Simulation summary

## Sc3Sb2Se in Immm, gap: HSE06, wavelength: 365, period: 100, width: 30, height: 150
PBEsol, with independent particles results
thin-film refractive index (n) at λ = 365 nm: 2.63
extinction coefficient κ of the film at a wavelength of 365 nm: 2.27

## AuAlTe2 in No. 72
ensemble Monte Carlo (on r²SCAN's valleys corrected by HSE06) results
(v_peak − vd(2E_peak))/v_peak for electrons: 28 %
electron peak velocity v_peak: 1.14 10⁷ cm/s
field required for 90% of maximum electron velocity: 15 kV/cm
electron drift mobility in the field direction from Monte Carlo simulation: 1100 cm2/V·s
field strength at which the electron drift velocity vd peaks: 23 kV/cm
electron ⟨E⟩ at 100 kV/cm: 0.526 eV

## Sc3SiSe2 in No. 164, spin-orbit: if heavy
r2SCAN meta-GGA results
ρph(300 K) along the best-conducting direction (r2SCAN, SOC-corrected where applicable): 26.31 uOhm cm
ρ_max/ρ_min over directions (r2SCAN, SOC-corrected where applicable): 1.10
resistivity due to phonon scattering at 77 K, calculated with Ziman's formula: 3.86 uOhm cm
d ln ρe-ph/dT at T = 300 K (r2SCAN, SOC-corrected where applicable): 0.371 % per K
r2SCAN Drude scattering time τ of electrons at 300 K, including any SOC correction: 11.6 fs
plasma energy ħω_p calculated with r2SCAN, including any SOC shift: 3.88 eV

## monazite-type CaSeO4
r2SCAN meta-GGA results
density ρ: 3.87 g cm⁻³
decomposition energy (negative if stable): 8 meV per atom
cohesion energy: 4.47 eV/atom
lab value: CaSeO4 (tetragonal, I41/a): density = 3.93 g/cm³

## Sc5Te3 in P63/mcm, (10-10) surface
r²SCAN+rVV10 results
E_vac − EF: 3.5 eV

## Ag2CdSnTe4 in No. 121, temperature: 300
Boltzmann equation in the hybrid HSE06+D3 results
average lattice thermal conductivity at 300 K from the Boltzmann transport equation (HSE06): 0.974 W/mK
HSE06 Boltzmann-transport lattice thermal conductivity κl along the poorest-conducting direction at 300 K: 0.80 W/mK
κL,max/κL,min at 300 K (HSE06, BTE): 1.32
avg. phonon linewidth/frequency (300 K, BTE, HSE06): 4.56 %
HSE06 BTE fraction of phonon thermal conductivity arising from intermode tunneling at 300 K: 10.87 %

## Na3BiMg2O6 in C2/m
r²SCAN+rVV10 results
bulk elastic modulus: 103 GPa

## rock-salt ScSb
r²SCAN, harmonic results
highest r2SCAN phonon frequency: 244 1/cm
lowest cell-doubling phonon frequency (r2SCAN, negative if imaginary): 73 1/cm
upper bound of the lowest-frequency phonon gap divided by its lower bound (r²SCAN calculation, 1 without a gap): 1.15

## Ga2MoO6 in No. 136
Boltzmann equation in r²SCAN results
r2SCAN coherence fraction κC/(κP + κC) at 300 K: 21.28 %
anisotropy factor κ_lat(max)/κ_lat(min) at T = 300 K from the BTE with the r2SCAN meta-GGA: 1.16
worst-direction phonon thermal conductivity kph at 300 K (Boltzmann transport, r2SCAN): 4.21 W/mK
average frequency-normalised phonon broadening at 300 K at the r2SCAN level: 6.0 %
lattice thermal conductivity (κxx + κyy + κzz)/3 at 300 K (r2SCAN, BTE): 4.67 W/mK

## Ag3TaSe4 in P-43m
r²SCAN+rVV10 results
shear modulus: 9 GPa
modulus of elasticity: 25 GPa

## Zr3Ti2Ge3 in P63/mcm
r²SCAN+rVV10, from the optical spectrum results
free-carrier plasma energy: 2.56 eV

## GdCo4B4 (211) in No. 137
r2SCAN meta-GGA results
E_vac − EF: 4.1 eV

## K2CuVS4 in No. 70
HSE06 with spin-orbit coupling where it matters, at 300 K results
hole density-of-states effective mass (HSE06): 4.36 mₑ
density of states effective mass for electrons mde with the HSE06 hybrid functional: 4.58 mₑ

## TiP-type HfP
isotropic Eliashberg theory in r²SCAN results
isotropic Migdal–Eliashberg critical temperature: 0.0 K

## Li2TiSiO5 in No. 62
r2SCAN meta-GGA results
density ρ: 3.10 g cm⁻³
decomposition energy (negative if stable): -17 meV per atom
cohesion energy: 5.92 eV/atom

## Ca2Zr3S8 in No. 166, temperature: 300
Boltzmann equation in PET-MAD, on a structure that the potential relaxed and DFT didn't results
κC/(κP + κC) at 300 K (phonon BTE, ML potential): 6.69 %
four-phonon scattering fraction for heat-carrying phonons at 300 K (BTE, MLIP): 7.1 %
MFP below which phonons contribute 50% of κ_lat at 300 K (ML potential, BTE): 48.1 nm
κL along a at 300 K (MLIP, BTE): 4.49 W/mK
BTE-calculated LTC along the b axis at 300 K using a machine-learning force field (MLFF): 4.49 W/mK
c-axis lattice thermal conductivity at 300 K from the Boltzmann transport equation with a machine-learned potential: 3.34 W/mK

## Ti3NbAl2 in P-3m1
r²SCAN+rVV10 results
hyperbolic bandwidth: 0.00 eV
C* (CIE L*C*h): 2
L*: 79
CIELAB a*: 0.00
CIELAB b*: 2
smallest principal value of ħω_p: 2.70 eV

## SrCdSnSe4 in No. 40
r²SCAN+rVV10 results
bulk elastic modulus: 34 GPa

## Sc3AsS2 (01-12) in No. 164
r2SCAN meta-GGA results
E_vac − EF: 3.1 eV

## Ni2Ge (0001) in No. 194, no spin
r2SCAN meta-GGA results
E_vac − EF: 4.4 eV

## LaOBr in No. 129
HSE06 hybrid DFT results
theoretical direct gap Eg^dir: 5.30 eV
lab value: optical gap = 5.35 eV (powder, diffuse reflectance edge)

## Mg3Al2Si3O12 in Ia-3d
r2SCAN meta-GGA results
density ρ: 3.57 g cm⁻³
decomposition energy (negative if stable): 17 meV per atom
cohesion energy: 6.13 eV/atom
lab value: density = 3.582 g/cm³ (pyrope, natural mineral, specific gravity)

## Sr4IrO6 in No. 167
r2SCAN meta-GGA results
shear modulus: 51 GPa
modulus of elasticity: 133 GPa

## beta-Mg3As2 in P-3m1, (10-11) surface
r2SCAN meta-GGA results
surface energy γ: 0.6 J m-2

## PrAuIn in No. 189
r2SCAN meta-GGA results
remark: 4f moments left out
magnetization M: 0.0 μB per atom

## MgZr2O5 in Cmcm
r2SCAN meta-GGA results
r2SCAN phonon thermal conductivity κph in the direction of best heat conduction at 300 K: 10.37 W/mK

## CuGeO3 in R-3
r²SCAN+U results
density ρ: 3.58 g cm⁻³
decomposition energy (negative if stable): 42 meV per atom
lab value: CuGeO3 (Pmma): density = 5.11 g/cm³

## ordered Ge0.25Si0.75O2 (10-10) in No. 154
r2SCAN meta-GGA results
surface energy γ: 1.2 J m-2

## LaMnSbO6 in No. 33
harmonic phonons (r²SCAN, with PBEsol+U's Born charges) results
r2SCAN frequency of the lowest optical mode at Γ (negative values denote imaginary frequencies): 75 1/cm
frequency of the top phonon branch at Γ at the r2SCAN level, ignoring LO-TO splitting: 780 1/cm
lowest cell-doubling phonon frequency (r2SCAN, negative if imaginary): 53 1/cm
largest-magnitude imaginary frequency in the r2SCAN phonon spectrum (shown as negative, 0 if none): 0 1/cm
highest r2SCAN phonon frequency: 781 1/cm
mean vibrational frequency from the r²SCAN functional: 376 1/cm

## Ti4Ni3 in No. 148
r2SCAN meta-GGA results
bulk elastic modulus: 152 GPa

## Te2O5 in P21
Boltzmann equation in r²SCAN results
ratio of coherence conductivity κc to total lattice thermal conductivity κL at 300 K (BTE with the r2SCAN functional): 3.22 %
anisotropy factor κ_lat(max)/κ_lat(min) at T = 300 K from the BTE with the r2SCAN meta-GGA: 3.08
worst-direction phonon thermal conductivity kph at 300 K (Boltzmann transport, r2SCAN): 2.94 W/mK
average relative linewidth ⟨Γ/ω⟩ at 300 K from the r2SCAN phonon Boltzmann equation: 1.55 %
average lattice thermal conductivity at 300 K (r2SCAN): 6.33 W/mK

## Ag2CdSiSeS3 in No. 8
r²SCAN+rVV10 results
density ρ: 4.87 g cm⁻³
decomposition energy (negative if stable): 27 meV per atom
cohesion energy: 3.56 eV/atom